{"compound": "triclinic TlHHfF₆", "space_group": "No. 1", "method": "SevenNet-0 (machine-learned potential)", "lowest optical phonon at the zone centre (negative if imaginary) [cm⁻¹]": 29.04}
{"compound": "triclinic Cu₂Hg₂In₂Te₃S₃", "space_group": "No. 1", "method": "HSE", "remark": "doubtful: it includes the strain energy of another functional's geometry", "energy of mixing from CuHgInTe3 and CuHgInS3 in the Cm structure [meV/atom]": 30.17}
{"compound": "Ba2ZnCu", "space_group": "P4/mmm", "method": "HSE", "remark": "doubtful", "mean Fermi velocity [10⁵ m/s]": 4.283}
{"compound": "tetragonal Be₂SSe", "space_group": "No. 115", "system": "at a pressure of 1.5 GPa", "method": "r²SCAN", "lattice constant a [Å]": 3.531, "lattice constant c [Å]": 4.990, "density [g/cm³]": 3.444, "mean distance to the nearest neighbour [Å]": 2.143, "shortest distance from Be to its first shell of neighbours [Å]": 2.124, "longest distance from Be to its first shell of neighbours [Å]": 2.202}
{"compound": "Sc2ZrMg", "space_group": "Pmmm", "method": "GGA-PBEsol", "remark": "doubtful: the average over energy may be far from the value at the Fermi level itself, and can even change the other way", "density of states within about 0.2 eV of the Fermi level [states/eV per atom]": 1.538}
{"compound": "tetragonal CdSn₃Te₄", "space_group": "No. 123", "method": "AM05", "formation energy [eV/atom]": -0.27}
{"compound": "trigonal Zn₂SSe", "space_group": "No. 156", "system": "at a pressure of 4 GPa", "method": "DD-r2SCANH", "theoretical band gap [eV]": 3.26}
{"compound": "MgZnS2", "space_group": "P-4m2", "method": "DSH", "theoretical band gap [eV]": 4.51}
{"compound": "orthorhombic Sr₂OI₂", "space_group": "No. 72", "system": "+1% (100) biaxial strain", "method": "r2SCAN+D4", "theoretical band gap [eV]": 3.73}
{"compound": "orthorhombic MnGa", "space_group": "No. 63", "method": "LDA", "volume [Å³/atom]": 12.8}
{"compound": "tetragonal tantalum phosphide", "space_group": "No. 109", "system": "-1.2% strain applied along the [001] axis", "method": "PET-MAD-S 1.6 (machine-learned potential)", "lowest optical phonon at the zone centre (negative if imaginary) [cm⁻¹]": 129.9}
{"compound": "hexagonal Ta₄AuC₂S", "space_group": "No. 187", "method": "GGA-PBEsol", "density of states within about 0.2 eV of the Fermi level [states/eV per atom]": 0.333, "shear modulus (Hill average) [GPa]": 109.8, "Young's modulus (Hill average) [GPa]": 285.2, "elastic constant C11 [GPa]": 371.7, "elastic constant C12 [GPa]": 114.5, "elastic constant C13 [GPa]": 203.1}
{"compound": "rhombohedral InGaAl₂N₄", "space_group": "No. 166", "system": "at a pressure of 5 GPa", "method": "DD-RSH-CAM", "theoretical smallest direct gap [eV]": 4.465}
{"compound": "MoCr7", "space_group": "I4/mmm", "system": "-1% biaxial strain in the (001) plane", "method": "r²SCAN", "theoretical band gap [eV]": 0.00}
{"compound": "monoclinic Li₃AsSe₃S", "space_group": "No. 8", "method": "rev-vdW-DF2", "formation energy [eV/atom]": -0.75}
{"compound": "tetragonal NaO₄Cl", "space_group": "No. 121", "method": "HSE", "formation energy [eV/atom]": -0.61, "observed": "NaO4Cl (Cmcm): formation enthalpy = -383.3 kJ/mol (298.15 K, evaluated thermochemical table)"}
{"compound": "trigonal V₆N", "space_group": "No. 162", "method": "MACE-MPA-0 (machine-learned potential)", "formation energy [eV/atom]": -0.28}
{"compound": "trigonal InAlWO₆", "space_group": "No. 163", "method": "LDA", "theoretical band gap [eV]": 2.52}
{"compound": "PtLi2Cu4", "space_group": "I4/mmm", "method": "r²SCAN", "resistivity from phonons at 300 K (in the basal plane) [μΩ cm]": 7.091, "resistivity from phonons at 300 K (along c) [μΩ cm]": 7.105, "electron-phonon coupling constant λ": 0.219, "electrons' mean free path at 300 K [nm]": 18.07}
{"compound": "NiAs-type IrSb", "system": "+2.4% strain applied along the [11̄00] axis", "method": "HSE", "remark": "without LO-TO splitting", "highest zone-center phonon frequency [cm-1]": 191}
{"compound": "tetragonal SrCa₂CuN", "space_group": "No. 123", "method": "PET-OMAD-S (machine-learned potential)", "shear modulus (Hill average) [GPa]": 26.73, "Young's modulus (Hill average) [GPa]": 67.07, "elastic constant C11 [GPa]": 97.20, "elastic constant C12 [GPa]": 25.55, "elastic constant C13 [GPa]": 20.49, "elastic constant C33 [GPa]": 84.17}
{"compound": "YAu2Ga3", "space_group": "P6/mmm", "method": "PET-MAD-S 1.6 (machine-learned potential)", "formation energy [eV/atom]": -0.47}
{"compound": "Au2AgIn", "space_group": "P4/mmm", "method": "LDA", "volume [Å³/atom]": 17.4}
{"compound": "trigonal In₂Al₄AsSb₅", "space_group": "No. 156", "method": "r²SCAN", "remark": "without LO-TO splitting", "highest zone-center phonon frequency [cm-1]": 350}